Calculated properties

As1 Co3 Mn3 P2 (P-62m), +2.25% shear deformation between [1-100] and [11-20] by PBE => mean nearest-neighbor separation 2.299 Å, minimum first-shell distance around As 2.350 Å, longest As–X distance (X = first-shell neighbor) 2.478 Å
face-centered cubic Ir by r2SCAN => bulk modulus 379 GPa [experimental value: bulk modulus 339 GPa (fcc, high-pressure powder XRD)]
AgCuTa2O6 (R32) by PBEsol => mean atomic volume 11.4 A^3/atom
O3 Pb1 Sn1 (Cmcm) by PBE+D3 => theoretical band gap 1.78 eV [experimental value: O3 Pb1 Sn1 (Fd-3m): band gap 2.8 eV (powder, UV-vis diffuse reflectance)]
S5 Se1 Ti3, free-standing 2D crystal by PBEsol => mean nearest-neighbor separation 2.404 Å, thickness d from the bottommost to the topmost atom 3.033 Å, cell length a 3.365 Å, b-axis lattice constant 17.53 Å, mean Ti-site bond distance (CN = 6) 2.424 Å
KTaO3 (Pm-3m), -4.5% uniaxial strain along [111] by PBE (remark: doubtful) => hole eff. mass (directional harmonic avg.) 1.504 m₀
Mo2 S1 Se3, free-standing 2D crystal by CHGNet 0.3.0 (machine-learned potential) => frequency of the lowest Γ-point optical mode (negative values denote imaginary frequencies) 104.2 cm^-1
C3 N3 Nb4 Zr2 (P3m1), keeping the Ta2Nb4C3N3 lattice by vdW-DF => D(E) averaged from about 0.4 eV below to about 0.4 eV above E_F 0.317 states/eV per atom
Hf2 N1 S1 (P4/mmm) by PBE => D(E) averaged from about 0.2 eV below to about 0.2 eV above E_F 0.516 states/eV per atom, ⟨v_F⟩ 8.062 10⁵ m/s
In1 N4 Sc3 (P-6m2), +2.25% shear deformation between [11-20] and [0001] by r2SCAN+D3(BJ) => electron band mass 0.29 m₀
W3Pt (P2/m) by SCAN => D(E) averaged from about 0.2 eV below to about 0.2 eV above E_F 0.691 states/eV per atom
As2Se3, sheet, -1.6% uniaxial strain along a shortest lattice vector by PBEsol => energy difference ΔE with respect to the unstrained lattice 0.463 meV atom⁻¹, uniaxial stress as force per unit width (positive for tension) -0.194 N/m